First-principles data

SevenNet-0 (machine-learned potential) predicts that InAl3S4Se2 in Cm, no. 8 has a V/N of 27 Å3/atom.

In the lab, unstrained SiC (P63mc) shows a volume of 10.34 Å³/atom (diffraction). PBEsol predicts that 2H-SiC in P63mc (-4.5% uniaxial strain along [0001]) has a V/N of 10 Å3/atom.

r2SCAN gives MoTa2 in Fmmm, no. 69 a V/N of 17 Å3/atom.

LDA gives CdAuKS2 in P2/c, no. 13 a V/N of 24 Å3/atom.

SevenNet-0 (machine-learned potential) gives AlGa2InP4 in P-4m2, no. 115 ((001) plane strained biaxially by +0.5%) a V/N of 22 Å3/atom.

r²SCAN+SOC gives AlZr in Pnma, no. 62 a V/N of 19 Å3/atom.

PBEsol predicts that Sc2SnAs in R-3m has a V/N of 22 Å3/atom.

HSE12s predicts that CaIr2SiPb in I4mm, no. 107 has a V/N of 20 Å3/atom.

r²SCAN+SOC gives WMo3O12 in Cm, no. 8 ((001) plane strained biaxially by -2.4%) a V/N of 14 Å3/atom.

HISS predicts that GaInS2 in P2_1/m, no. 11 has a V/N of 28 Å3/atom.

r2SCAN gives CuPt-type AlInP2 (uniaxial strain ∥ [0001]: +1%) a V/N of 23 Å3/atom.

HSE06 gives CdGa3Ba in I4mm, no. 107 a V/N of 24 Å3/atom.

HISS predicts that Sn4CuNi in P4/mmm, no. 123 has a V/N of 21 Å3/atom.

PBEsol+D3(BJ) gives HgAgCsSe2 in I-4m2, no. 119 a V/N of 26 Å3/atom.

r2SCAN predicts that In4ZnSb4S in R3m, no. 160 has a V/N of 32 Å3/atom.

In the lab, unstrained TiO2 (I41/amd) shows a volume of 11.35 Å³/atom (298 K, diffraction). GFN1-xTB (tight binding) predicts that anatase (TiO2) ((100) plane strained biaxially by -1%) has a V/N of 10 Å3/atom.